Calculated properties

With r2SCAN meta-GGA, we obtain for the (010) facet of Ta2O5 in Cmmm (d_slab = 13.0 Å) a surface energy of 0.80 J/m². Calculations on a freestanding sheet of Sn4Te3S3Se2 with DFT-LDA (remark: doubtful) yield a work function of 5.25 eV. With DFT (PBE), we obtain for the (11-20) facet of CoAg in P-6m2 (d_slab = 4.1 Å) a surface energy of 1.13 J/m². With DFT (PBEsol), we obtain for InTe in I4/mcm a formation energy of -0.25 eV per atom. In experiments on it, the formation enthalpy is -71.2 kJ/mol (298.15 K, direct synthesis in a calorimetric bomb). Calculations on the (110) surface of CuIn4 in Ccce (5.4 Å film) with PET-MAD-S 1.6 (machine-learned potential) yield a surface energy of 0.50 J/m². Calculations on In3GaSe3S in Pm with r2SCAN+D3(BJ) yield a hole mass (harmonic mean over directions) of 0.277 m_e. Calculations on the (001) facet of NaMnF4 in P21/c (d_slab = 5.6 Å) with DFT (PBE) yield a surface energy of 0.23 J/m². With PW91, we obtain for HfCu in Pm-3m a volume of 17.0 Å³ per atom. With DFT-LDA, we obtain for NaAgGa2Br8 in Amm2 (remark: doubtful: the cell isn't fully relaxed) a volume of 30.9 Å³ per atom. With DFT (PBEsol), we obtain for the (11-20) surface of LiMoC2 in R-3m (9.2 Å film) a density of states within about 0.2 eV of the Fermi level of 0.381 states/eV per atom. Calculations on a neutral S vacancy (next to 4 Zn) in CdZnS2 in R3m (32-atom cell) with HSE06@PBE yield a calculated widest gap near the Fermi level of 2.004 eV and a calculated gap between filled and empty levels of 2.004 eV. With r2SCAN meta-GGA, we obtain for the (110) facet of TaW in Cmme (d_slab = 6.6 Å) a mean distance to the nearest neighbour of 2.656 Å, a distance between the film's outermost nuclei of 5.110 Å and a shortest distance between two atoms of 2.591 Å. Calculations on Ag substituting for Cu in CuIrAl in Pmmm (1 in 8) with DFT (PBE) yield a density of states within about 0.4 eV of the Fermi level of 0.348 states/eV per atom. Calculations on the (11-20) facet of Sr2H3I in P-3m1 (d_slab = 10.6 Å) with r2SCAN meta-GGA yield an electron affinity of 0.96 eV. Calculations on a Sn atom occupying a Sb lattice site in InGaAsSb in R3m (substituted fraction x = 1/7) with DFT (PBE) yield a lattice constant a of 4.355 Å, a lattice constant c of 21.89 Å, a mean distance from the doped site to its 4 nearest neighbours of 2.737 Å and a change in volume per atom of -0.289 %. Calculations on the (100) facet of Pb2SSe in P4/nmm (d_slab = 8.6 Å) with HSE06 hybrid DFT yield an electron affinity of 3.29 eV.